First-principles data

Q: What does r2SCAN give for sodium yttrium fluoride (NaYF4) (P4/mmm, No. 123)?
A: The formation energy is -3.99 eV/atom.
Experimentally, NaYF4 (alloy, P-6) has a formation enthalpy of -2311 kJ/mol (298 K, oxide melt solution calorimetry).